Computed values

crystal; symmetry; system; experiment; functional; remark; result
nickeline (NiAs); P63/mmc; -; -; DFT-PBE; -; "density of states within about 0.2 eV of the Fermi level 0.581 states/eV per atom; mean Fermi velocity 5.667 10⁵ m/s"
HfPtSi; F-43m; +1.5% biaxial strain in the (111) plane; unstrained HfPtSi (Pnma): volume = 15.91 Å³/atom (diffraction); RPBE; -; volume 19.7 Å³/atom
NiAs-type CuSn; P63/mmc; under uniaxial strain of +1% in the [0001] direction; -; PW91; -; "density of states within about 0.2 eV of the Fermi level 0.342 states/eV per atom; mean Fermi velocity 11.62 10⁵ m/s; energy relative to the unstrained cell 0.648 meV/atom; uniaxial stress, positive in tension 1.090 GPa"
zinc-blende AlP; -; -; -; DFT-PBEsol; -; volume 20.5 Å³/atom
marcasite-type OsAs2; -; -; volume = 16.66 Å³/atom (298 K, diffraction); DFT-r2SCAN; -; volume 17.1 Å³/atom
ZnSe; -; -; formation enthalpy = -170.3 kJ/mol, or -0.8825 eV/atom; DFT-PBEsol; -; energy of formation -0.66 eV/atom
vacancy-ordered double perovskite HfCs2I6; -; -; -; PET-MAD-S 1.6 (machine-learned potential); -; bulk modulus 11 GPa
GaYN2; P-4m2; -; -; DFT-PBEsol; -; "hole mass (harmonic mean over directions) 1.358 m_e; shear modulus (Hill average) 32.62 GPa; Young's modulus (Hill average) 90.67 GPa; elastic constant C11 224.7 GPa; elastic constant C12 67.50 GPa"
AlTi2N; P63/mmc; (0001) biaxial strain, ε = +1%; -; CHGNet 0.3.0 (machine-learned potential); -; "energy relative to the unstrained cell 1.336 meV/atom; mean in-plane stress, positive in tension 1.505 GPa"
Nb; Im-3m; -0.75% biaxial strain in the (001) plane; -; DFT-PBE; -; "resistivity times mean free path, ρλ (in the basal plane) 3.811 10⁻¹⁶ Ω m²; resistivity times mean free path, ρλ (along c) 3.857 10⁻¹⁶ Ω m²"
MoP; P-6m2; -; Debye temperature = 573 K (hexagonal WC-type, single crystal, calorimetric, specific heat); DFT-PBEsol; -; elastic Debye temperature 604.5 K
K3LiI4; Pm-3m; -; -; PBE+D3(BJ); doubtful: the cell and its end members may not have kept one structure; energy of mixing from KI and LiI in the Fm-3m structure 74.15 meV/atom